Simulation summary

Formula, Symmetry, System, measured, Functional, Remark, top zone-centre optical mode [cm-1]
tungsten ditelluride, -, "two-dimensional (2D) nanosheet, biaxially strained in plane by -1%", -, PET-OMAD-S (machine-learned potential), without LO-TO splitting, 247
ordered K0.5Na0.5GaTe2, I422, uniaxial strain ε = +2% along [110], -, r²SCAN, without LO-TO splitting, 227
wurtzite AlN, P63mc, at 3 GPa, "AlN (F-43m): highest zone-centre phonon 646 cm⁻¹ (film, infrared spectroscopic ellipsometry)", r²SCAN, without LO-TO splitting, 750
ordered Ge0.5Si0.5C, P3m1, lattice fixed to that of SnSiC2, -, GGA-PBEsol, without LO-TO splitting, 708
hafnium tungsten oxide (HfWO5), Pmn2_1, -, -, SevenNet-l3i5 (machine-learned potential), without LO-TO splitting, 883
sodium bismuth titanate, P4mm, -, -, GGA-PBE, without LO-TO splitting, 769
CdSiN2, R3m, -, -, MACE-MPA-0 (machine-learned potential), without LO-TO splitting, 979
ordered SnHf0.5Ti0.5O3, I4mm, -, -, GGA-PBEsol, without LO-TO splitting, 812
silicon, C2/m, -, "Si (diamond, Fd-3m): highest zone-centre phonon 520.2 cm⁻¹ (single crystal, 298 K, Raman scattering)", r²SCAN, without LO-TO splitting, 542
sodium gold telluride (NaAuTe), P6_3/mmc, -, -, GGA-PBE, without LO-TO splitting, 127
SiGe, R3m, "+2.4% biaxial strain in the (0001) plane, other dimensions held", "Si0.5Ge0.5 (diamond-type random alloy, Fd-3m): highest zone-centre phonon 490 cm⁻¹ (film, 300 K, Raman scattering)", Tersoff (force field), without LO-TO splitting, 456
ordered GaTe0.5Se0.25S0.25, Cm, -, -, PET-OMAD-S (machine-learned potential), without LO-TO splitting, 322